MACE-MPA-0 (machine-learned potential) run on lanthanum aluminum oxide (space group Cm, No. 8) finished: volume = 14.7 Å³ per atom; vs measured: LaAlO3 (Pm-3m): volume = 11.08 Å³/atom (diffraction)
PBEsol run on NaLiO8Cl2 (space group Amm2, No. 38), +2.4% biaxial strain parallel to (100), zero out-of-plane strain finished: calculated smallest direct gap = 5.626 eV
GFN1-xTB (tight binding) run on InGa2ScN4 (space group P-42m, No. 111), -1% uniaxial deformation along [100] finished: energy relative to the unstrained cell = 0.282 meV/atom, uniaxial stress, positive in tension = -0.751 GPa
MACE-MPA-0 (machine-learned potential) run on Hf2Zr3VN6 (space group C2) finished: bulk modulus = 242 GPa